{"compound": "cubic SrTiO3", "space_group": "Pm-3m, cubic", "method": "PBE", "remark": "without LO-TO splitting", "top optical phonon [cm⁻¹]": 509, "experimental value": "highest zone-centre phonon 546 cm⁻¹ (cubic perovskite, earlier experimental reports)"}
{"compound": "cubic molybdenum iridium silicide MoIrSi", "space_group": "F-43m, cubic", "system": "in the MoCoSi lattice", "method": "PBE", "remark": "without LO-TO splitting", "top optical phonon [cm⁻¹]": 386}
{"compound": "cubic lead titanium oxide PbTiO3", "space_group": "Pm-3m, cubic", "system": "pressure: 20 GPa", "method": "PBE", "bulk modulus [GPa]": 258, "experimental value": "PbTiO3 (P4mm) at ambient pressure: bulk modulus 81.56 GPa"}
{"compound": "Cd3Se2Te", "space_group": "P3m1", "system": "+3% biaxial strain in the (0001) plane, other dimensions held", "method": "PBEsol+D3(BJ)", "remark": "doubtful: the gap is so narrow that the bands may be crossed or inverted", "calculated smallest direct gap [eV]": 0.145}
{"compound": "hexagonal hafnium tungsten sulfide Hf9W4S", "space_group": "P63/mmc, hexagonal", "system": "(0001) biaxial strain, ε = +1%", "method": "PBEsol", "calculated band gap [eV]": 0.0}
{"compound": "orthorhombic indium aluminum antimonide InAlSb2", "space_group": "Pmn21, orthorhombic", "system": "(100) biaxial strain, ε = -0.75%", "method": "SevenNet-l3i5 (machine-learned potential)", "remark": "without LO-TO splitting", "top optical phonon [cm⁻¹]": 269}
{"compound": "AlB2-type TaB2", "space_group": "P6/mmm", "system": "-0.75% biaxial strain in the (0001) plane", "method": "PBE", "volume [Å³ per atom]": 9, "experimental value": "unstrained TaB2 (P6/mmm): volume 8.81 Å³/atom (diffraction)"}
{"compound": "orthorhombic yttrium scandium indium nitride YSc2In2N5", "space_group": "Amm2, orthorhombic", "method": "LDA", "calculated band gap [eV]": 0.5}
{"compound": "orthorhombic lead tin fluoride PbSnF4", "space_group": "C2221, orthorhombic", "system": "(010) biaxial strain, ε = -1%", "method": "PET-OMAD-S (machine-learned potential)", "volume [Å³ per atom]": 17}
{"compound": "PtTe2", "space_group": "P-3m1", "method": "PBE+SOC", "density of states within about 0.2 eV of the Fermi level [states/eV per atom]": 0.430, "mean Fermi velocity [10⁵ m/s]": 5.003}
{"compound": "monoclinic magnesium zinc oxide MgZn2O3", "space_group": "Cm, monoclinic", "system": "(100) biaxial strain, ε = +2.4%", "method": "rigid-ion Morse (force field)", "energy relative to the unstrained cell [meV/atom]": 7.473, "mean in-plane stress, positive in tension [GPa]": 4.222}
{"compound": "monoclinic Ag-Cu-Sn compound Ag2CuSn", "space_group": "P21/m, monoclinic", "system": "-0.5% axial strain in the [001] direction", "method": "PBEsol", "lattice constant a [Å]": 4.892, "lattice constant b [Å]": 4.585, "lattice constant c [Å]": 5.981, "density [g/cm³]": 9.853, "mean distance to the nearest neighbour [Å]": 2.743, "shortest distance from Cu to its first shell of neighbours [Å]": 2.703}
{"compound": "tiemannite (HgSe)", "system": "(111) biaxial strain, ε = -1.2%", "method": "PBE", "energy relative to the unstrained cell [meV/atom]": 2.092, "mean in-plane stress, positive in tension [GPa]": -0.921}
{"compound": "hexagonal cadmium lead sulfide CdPb4S5", "space_group": "P-6m2, hexagonal", "method": "HSE06@PBE", "calculated smallest direct gap [eV]": 1.714}
{"compound": "trigonal Sn2CdSeTe2", "space_group": "P3m1, trigonal", "system": "in the Sn2GeSeTe2 lattice", "method": "PBE", "remark": "without LO-TO splitting", "top optical phonon [cm⁻¹]": 138}
{"compound": "triclinic hafnium titanium nitride HfTi5N6", "space_group": "P-1, triclinic", "system": "(100) biaxial strain, ε = -1.2%", "method": "r2SCAN", "density of states within about 0.4 eV of the Fermi level [states/eV per atom]": 0.383, "energy relative to the unstrained cell [meV/atom]": 5.902, "mean in-plane stress, positive in tension [GPa]": -8.520}
{"compound": "Re2Se3S", "system": "sheet", "method": "HSE06", "calculated smallest direct gap [eV]": 2.023}
{"compound": "tetragonal Mg6Zn2CN", "space_group": "P4/mmm, tetragonal", "system": "(100) biaxial strain, ε = +1.6%", "method": "PBE", "volume [Å³ per atom]": 17}
{"compound": "alpha-AlF3", "space_group": "R-3c", "system": "at 2 GPa", "method": "PBEsol", "calculated band gap [eV]": 7.7, "experimental value": "AlF3 (R-3c) at ambient pressure: band gap 11.0 eV (approximate value)"}
{"compound": "skutterudite NiSb3", "system": "(110) biaxial strain, ε = -0.5%", "method": "MACE-MPA-0 (machine-learned potential)", "energy relative to the unstrained cell [meV/atom]": 0.522, "mean in-plane stress, positive in tension [GPa]": -0.682}
{"compound": "tetragonal Ag2Au2PF", "space_group": "P4mm, tetragonal", "system": "pressure: 10 GPa", "method": "LDA", "density of states within about 0.2 eV of the Fermi level [states/eV per atom]": 0.394}
{"compound": "orthorhombic hafnium zirconium titanium oxide HfZrTi2O8", "space_group": "Pmmm, orthorhombic", "system": "(001) biaxial strain, ε = +2%", "method": "r2SCAN", "volume [Å³ per atom]": 12}
{"compound": "SrPbO3", "space_group": "I4/mcm", "method": "r2SCAN", "energy of formation [eV per atom]": -1.9, "experimental value": "SrPbO3 (Pnma): formation enthalpy -949.4 kJ/mol (powder, 298.15 K, isoperibol solution calorimetry in 6M HCl)"}
{"compound": "trigonal magnesium zinc selenide MgZn5Se6", "space_group": "P3m1, trigonal", "system": "(10-10) biaxial strain, ε = +1.6%", "method": "LDA", "energy relative to the unstrained cell [meV/atom]": 3.823, "mean in-plane stress, positive in tension [GPa]": 1.802}